Computed values

Calculations on an ultrathin sheet of 1T-hafnium(IV) selenide in No. 164 (number of layers: 1) with LAK yield a calculated direct band gap of 1.977 eV. In experiments on bulk HfSe2 (1T, P-3m1), the smallest direct gap is 2.02 eV (reflectivity).
With PET-OMAD-S+D3(BJ) (machine-learned potential), we obtain for an ultrathin sheet of Sb2S3 (antimony(III) sulfide) in No. 166 (2L) an energy of cleavage of 0.6 J/m2.
Calculations on the Ga_Zn defect (next to 1 Se and 3 Te) in CdZnSeTe in No. 1 (1 of 6 replaced) with PET-MAD-S 1.6 (machine-learned potential) yield a ΔE_sub of 0.7 eV.
Calculations on a (1 0 0)-oriented InGa2Al2P5 surface in No. 44 (film thickness 7.8 Å) with GGA-PBEsol yield a valence band maximum below the vacuum level of 5.3 eV.
Calculations on the (11-20) surface of TiCrC2 in R-3m (8.8 Å film) with DFT-LDA (remark: doubtful: it includes the strain energy of another functional's geometry) yield an E_surf of 3.4 J/m2.
With PET-OMAD-S (machine-learned potential), we obtain for AgCuZn3 in No. 156 a cell volume per atom of 15 Å³ per atom.
With PET-OMAD-S+D3(BJ) (machine-learned potential), we obtain for CuGaSTe in No. 160 a cell volume per atom of 21 Å³ per atom.
Calculations on HfMoN2 in No. 187 with GGA-PBE yield a cell volume per atom of 11 Å³ per atom.
With GGA-PBE, we obtain for the (11-20) surface plane of CaCN2 (calcium carbodiimide) in No. 166 (film thickness 5.6 Å) an E_surf of 0.7 J/m2.
Calculations on the (11-20) surface plane of CdHfO3 (cadmium hafnate) in No. 161 (film thickness 5.5 Å) with r²SCAN yield an electron affinity (EA) of 3.6 eV.
With DFT-LDA, we obtain for CaCu5-type YNi5 an average DOS within approximately ±0.4 eV of the Fermi level of 1.249 states/eV per atom, a DOS spin polarization near E_F of -5.62 % and a largest on-site spin moment of 0.077 Bohr magnetons.
With GGA-PBEsol, we obtain for a (1 0 0)-oriented Ba2CaB2O6 surface in No. 12 (film thickness 12.6 Å) a mean nearest-neighbour (NN) spacing of 1.715 Å, a film thickness (nucleus to nucleus) of 12.18 Å and a minimum nearest-neighbour distance of 1.353 Å.